DFT results

* ordered Ga₀.₂₅Sc₀.₇₅N [No. 6]: PBEsol average volume per atom 12.7 A^3/atom
* YPtBi [No. 131]: PBEsol D(E) averaged from about 0.2 eV below to about 0.2 eV above E_F 0.524 states/eV per atom
* WMn [No. 166]: PET-OMat-S (machine-learned potential) (remark: not the ground state) ΔE_f 0.34 eV/atom
* ZrMoC₂ [No. 123]: r²SCAN D(E) averaged from about 0.2 eV below to about 0.2 eV above E_F 0.411 states/eV per atom, average v_F 6.508 10⁵ m/s
* Ga₅Sb₃Bi₂ [No. 160], using the In₅Sb₃Bi₂ cell parameters: PBE (remark: doubtful) D(E) averaged from about 0.2 eV below to about 0.2 eV above E_F 0.139 states/eV per atom
* NiNaF3 [Pm-3m]: PBE+U (remark: doubtful; without LO-TO splitting) maximum zone-center phonon frequency (no LO-TO splitting) 485 1/cm
* Ta₆C₂N [No. 149], (0001) in-plane biaxial strain of -0.75%: PBE calculated band gap E_g 0.00 eV
* Sn₄C₃Ge [No. 115]: r²SCAN (remark: without LO-TO splitting) maximum zone-center phonon frequency (no LO-TO splitting) 574 1/cm
* ilmenite-type ZnSiO3 [R-3]: HSE06@PBE calculated band gap E_g 5.94 eV
* MgCd₃Zn₃O₇ [No. 8], +1.6% [001] uniaxial strain, lateral dimensions fixed: MACE-MPA-0 (machine-learned potential) elastic strain energy 1.919 meV per atom, uniaxial tensile stress (negative in compression) 2.706 GPa
* CuSn₅O₆ [No. 8]: PBE ΔE_f -1.13 eV/atom
* YSc₂InN₄ [No. 10], +3.6% (001) biaxial strain, out-of-plane dimension fixed: PBEsol reciprocal of the direction-averaged inverse hole effective mass 0.372 mₑ, elastic strain energy 42.58 meV per atom, avg. in-plane stress (+ = tension) 14.46 GPa
* ordered Ta₂.₅Nb₂.₅N₆ [No. 150]: HSE06 calculated band gap E_g 0.00 eV
* W3MoRu2 [Amm2], at 4 GPa: PBEsol unit-cell edge length a 3.850 Å, b-axis lattice constant 3.857 Å, lattice parameter c 11.95 Å, density 15.89 g/cm³, mean nearest-neighbour (NN) spacing 2.681 Å, shortest center-to-vertex distance in the Ru coordination polyhedron 2.681 Å
* C15 HfW₂: PW91 D(E) averaged from about 0.2 eV below to about 0.2 eV above E_F 0.418 states/eV per atom
* CuInSiO₄ [No. 24]: r²SCAN average volume per atom 12.3 A^3/atom
* YAlO3 [R-3c], +1.12% shear strain between [0001] and [1-100]: PBEsol elastic strain energy 0.471 meV per atom, tangential stress 1.311 GPa
* Sr2ZrTiO6 [P4/mmm]: LDA unit-cell edge length a 5.618 Å, lattice parameter c 4.008 Å, density 5.386 g/cm³, mean nearest-neighbour (NN) spacing 2.124 Å
* BiGaS3 [R3c]: r²SCAN (remark: doubtful: it includes the strain energy of another functional's geometry) ΔE_f -0.49 eV/atom
* Pb2SbVO6 [Pmm2]: PBEsol ΔE_f -1.60 eV/atom
* TiN [Fm-3m], on the lattice of ZrN: r²SCAN bulk modulus B_0 87 GPa; vs measured: unstrained TiN (cubic, Fm-3m): bulk modulus = 325 GPa
* Ni₃Cu₃Sn₂ [No. 25], uniaxial strain ∥ [001]: +2.4%: SevenNet-0 (machine-learned potential) elastic strain energy 1.719 meV per atom, uniaxial tensile stress (negative in compression) 1.642 GPa
* ordered Sn₀.₆₂₅Ge₀.₃₇₅ [No. 8], Cm site ordering, fraction of unlike pairs = 75%: r²SCAN average volume per atom 30.4 A^3/atom
* TaHfWC3 [I4mm]: PBE D(E) averaged from about 0.2 eV below to about 0.2 eV above E_F 0.345 states/eV per atom, ħω_p (directional average) 5.913 eV, unscreened plasma energy in the basal plane 6.625 eV, intraband plasma energy for polarisation parallel to the c axis 4.134 eV, orientation-averaged ρλ product 9.862 10⁻¹⁶ Ω m², basal-plane resistivity scaling figure of merit (ρ_0λ) 8.059 10⁻¹⁶ Ω m²
* La₂SSe₂ [No. 187], +2.4% (101̄0) biaxial strain, out-of-plane dimension fixed: PET-MAD-S 1.6+D3(BJ) (machine-learned potential) elastic strain energy 12.04 meV per atom, avg. in-plane stress (+ = tension) 2.276 GPa
* CuGaO₂ [No. 156]: PBE average volume per atom 12.5 A^3/atom; vs measured: CuGaO2 (R-3m): volume = 11.32 Å³/atom (diffraction)
* KNiP3O9 [R3], +0.75% biaxial strain in the (11-20) plane: PBE calculated band gap E_g 1.79 eV
* Cu₂MgSi₂O₆ [No. 148]: PBE (remark: doubtful) reciprocal of the direction-averaged inverse hole effective mass 4.004 mₑ
* NbP [I41md]: optB88-vdW (remark: without LO-TO splitting) maximum zone-center phonon frequency (no LO-TO splitting) 382 1/cm; vs measured: highest zone-centre phonon = 391 cm⁻¹ (single crystal, Raman at room temperature)
* Pb₅OS₄ [No. 139]: MACE-MPA-0 (machine-learned potential) average volume per atom 25.6 A^3/atom
* Ba₄La₂Fe₆O₁₃ [No. 69]: r²SCAN magnetic moment 0.00 μ_B/atom
* InBTeF4 [F-43m]: PBE calculated band gap E_g 0.00 eV